DFT results

Formula	Symmetry	Case	experiment	Method	Result
cubic BaTiO3	Pm-3m	-	volume 13.14 Å³/atom (298 K, diffraction)	PBE+U	volume per atom 13.3 Å³ per atom
L12 Fe3Ga	-	-0.8% uniaxial strain along [001]	-	PBE	lowest zone-center optical phonon frequency (negative if imaginary) 183.9 1/cm